Calculated properties

When wurtzite AlN (P63mc) is calculated with r²SCAN, the ΔH_f is -1.6 eV/atom. In the lab, it shows a formation enthalpy of -318 kJ/mol (298 K, Kubaschewski thermochemical tables).